{"formula": "wurtzite beryllia", "xc": "vdW-DF-cx", "calculated bandgap energy [eV]": 7.52, "expt.": "band gap = 10.59 eV (ground-state structure, not zinc-blende; at Γ)"}
{"formula": "MgIn2S4", "sg": "Imma", "xc": "B3LYP", "calculated bandgap energy [eV]": 2.01}
{"formula": "KY(TeO3)2", "sg": "Pnma", "xc": "vdW-DF-cx", "cell volume per atom [Å^3/atom]": 17.1, "expt.": "volume = 17.39 Å³/atom (298 K, diffraction)"}
{"formula": "V2CAs", "sg": "P6_3/mmc", "xc": "BEEF-vdW", "cell volume per atom [Å^3/atom]": 11.9}
{"formula": "B1 sodium fluoride", "xc": "r²SCAN", "shear modulus of a randomly oriented polycrystal [GPa]": 36.5, "Young's modulus of a randomly oriented polycrystal [GPa]": 89.8, "polycrystalline Poisson's ratio ν": 0.231, "elastic stiffness constant C11 [GPa]": 122, "elastic stiffness constant C12 [GPa]": 22.2, "elastic stiffness constant C13 [GPa]": 22.2, "expt.": "shear modulus = 31.2 GPa (isotropic average of measured elastic constants), Young's modulus = 76 GPa, Poisson's ratio = 0.24 (cubic, 293 K, polycrystal average from single-crystal data), C11 = 97 GPa (NaCl type, single crystal, 300 K), C12 = 23.8 GPa (NaCl type, single crystal, 300 K, adiabatic)"}
{"formula": "delafossite silver gallate", "sg": "R-3m", "xc": "MS2", "formation enthalpy [eV/atom]": -1.25}
{"formula": "blue bronze K3Mo10O30", "xc": "revTPSS", "cell volume per atom [Å^3/atom]": 14.8, "expt.": "volume = 14.08 Å³/atom (diffraction)"}
{"formula": "Pb7O4(BO3)Br3", "sg": "C2/c", "xc": "SCAN", "cell volume per atom [Å^3/atom]": 21.5, "expt.": "volume = 21.17 Å³/atom (293 K, diffraction)"}
{"formula": "rock-salt hafnium monocarbide", "sg": "Fm-3m", "xc": "LAK", "cell volume per atom [Å^3/atom]": 12.7}
{"formula": "disodium trititanate (Na2Ti3O7)", "sg": "P2_1/m", "xc": "HSE06", "formation enthalpy [eV/atom]": -2.89, "expt.": "formation enthalpy = -3489.5 kJ/mol (298 K)"}
{"formula": "Rb2CuVS4", "sg": "Fddd", "case": "cell and ions relaxed in r2SCAN+rVV10", "xc": "G0W0 from r2SCAN", "calculated bandgap energy [eV]": 2.49}
{"formula": "cubic Laves phase HoPt2", "xc": "r²SCAN", "lattice constant a [Å]": 7.614, "expt.": "a = 7.591 Å (powder X-ray diffraction)"}